The (10-10) surface of V2AlC MAX phase (space group P63/mmc) (5.0 Å film) was studied in DFT (PBE), where its workfunction equals 4.27 eV. Within PBE+D4, a (111)-oriented surface of face-centered cubic Au (slab thickness = 11.8 Å) is found to have a workfunction of 5.18 eV. Measurements on it find a work function of 5.3 eV (single crystal, (111) face). Within r2SCAN meta-GGA, a (0001)-oriented surface of HfNi3 (space group #166) (slab thickness = 12.7 Å) is found to have a workfunction of 4.60 eV. Within r2SCAN meta-GGA, a (110)-oriented surface of CoPt2Cu (space group #47) (slab thickness = 8.6 Å) is found to have a workfunction of 5.12 eV. Within DFT (PBE), a (101)-oriented surface of CsFe2As2 (space group #139) (slab thickness = 7.2 Å) is found to have a workfunction of 3.52 eV. As measured, CsFe2As2 (122-type iron arsenide, I4/mmm) has a work function of 1.3 eV ((001) face, photoemission spectroscopy). Within r2SCAN meta-GGA, the (101) surface of FeCu4Al5 (space group P4/mmm) (11.5 Å film) (remark: doubtful) is found to have a workfunction of 4.45 eV. Within r2SCAN meta-GGA, a (001)-oriented surface of MnP-type PtSi (slab thickness = 12.0 Å) is found to have a workfunction of 4.81 eV. In the lab, PtSi (Pnma) shows a work function of 5.4 eV (300 K). A (001)-oriented surface of NaCl-type ScC (slab thickness = 4.6 Å) was studied in rVV10, where its workfunction equals 4.69 eV. A (110)-oriented surface of Ti2HfCN2 (space group #139) (slab thickness = 6.6 Å) was studied in r2SCAN meta-GGA, where its workfunction equals 2.89 eV. Within vdW-DF2, a (010)-oriented surface of ScInN2 (space group #12) (slab thickness = 4.9 Å) is found to have a workfunction of 4.22 eV. A (110)-oriented surface of B2 MgAu (slab thickness = 4.6 Å) was studied in DFT (PBEsol), where its workfunction equals 3.95 eV. Within r2SCAN meta-GGA, the (010) surface of Si2C (space group C2221) (11.0 Å film) (remark: doubtful: the cells may differ in a second way, such as a distortion that only some of them made, so their differences needn't come from the stated change) is found to have a workfunction of 4.88 eV. Within DFT-LDA, a sheet of 1T-CrTe2 (space group #164) (1-layer-thick film) is found to have a workfunction of 5.45 eV. A (110) film of GaAlN2 (about 8 Å thick ({100} on the underlying cubic axes), with B for the outermost Al) was studied in DFT-LDA, where its workfunction equals 5.43 eV. Within r2SCAN meta-GGA, the (110) surface of RuFe2Ni (space group P4/mmm) (4.2 Å film) is found to have a workfunction of 4.76 eV. The (100) surface of MnP-type NiSi (space group Pnma) (7.7 Å film) was studied in DFT (PBE), where its workfunction equals 4.84 eV. As measured, NiSi (Pnma) has a work function of 4.82 eV. A (11-20)-oriented surface of Nb2WCN2 (space group #156) (slab thickness = 4.4 Å) was studied in DFT (PBE), where its workfunction equals 4.00 eV. Within DFT (PBEsol), a (010)-oriented surface of SnPb2SiCGe3 (space group #38) (slab thickness = 8.3 Å) is found to have a workfunction of 4.29 eV. Within r2SCAN meta-GGA, the (100) surface of TiW3 (space group C2/m) (4.5 Å film) is found to have a workfunction of 4.70 eV. A (11-20)-oriented surface of BeSnAs2 (space group #160) (slab thickness = 6.0 Å) was studied in SCAN, where its workfunction equals 5.38 eV. Within r2SCAN meta-GGA, a (100)-oriented surface of IrPtGeSi (space group #31) (slab thickness = 3.6 Å) is found to have a workfunction of 4.80 eV. Within r2SCAN+D3(BJ), a sheet of HfZrSe2Te2 (space group P2/m) (2 layers) is found to have a workfunction of 5.05 eV. Within DFT-LDA, a sheet of 4Hc-TaSe2 (3-layer-thick film) is found to have a workfunction of 5.70 eV. Experimentally, TaSe2 (P63/mmc) has a work function of 5.5 eV (film, 4 layers, in-situ ultraviolet photoemission). Within DFT (PBE), a (010)-oriented surface of pyrite PdSe2 (slab thickness = 6.3 Å) is found to have a workfunction of 4.93 eV. When PdSe2 (puckered pentagonal layered, Pbca) is measured, the work function is 4.88 eV (film, 20 layers, Kelvin probe force microscopy). Within DFT (PBEsol), the (110) surface of LaPt2Si2 (space group P4/nmm) (4.3 Å film) is found to have a workfunction of 4.01 eV. Within DFT (PBEsol), a (100)-oriented surface of PdNiSi2 (space group #31) (slab thickness = 5.1 Å) is found to have a workfunction of 4.57 eV. Within vdW-DF-cx, a (001)-oriented surface of CrGeTe2 (space group #58) (slab thickness = 8.2 Å) is found to have a workfunction of 4.50 eV. The (111) surface of delta′-LiAl3 (space group Pm-3m) (14.0 Å film) was studied in DFT (PBE), where its workfunction equals 3.89 eV. A substitutional P impurity at the Te site (P_{Te}) (site 1 of 5) in a sheet of BiSb3SeTe5 (x_P = 10%) was studied in r2SCAN+D4, where its workfunction equals 5.14 eV. Within DFT (PBE), a (100)-oriented surface of MnP-type IrSi (space group #62) (slab thickness = 5.5 Å) is found to have a workfunction of 5.16 eV. In experiments on IrSi (Pnma), the work function is 5.08 eV (photoemission in UHV). Within WC, the (11-20) surface of Si2CGe (space group P3m1) (5.1 Å film) is found to have a workfunction of 4.85 eV. A substitutional Ga impurity at the Si site (Ga_{Si}) in a sheet of Si2CO2 (1 of 8 replaced) was studied in DFT (PBEsol) (remark: doubtful), where its workfunction equals 6.93 eV.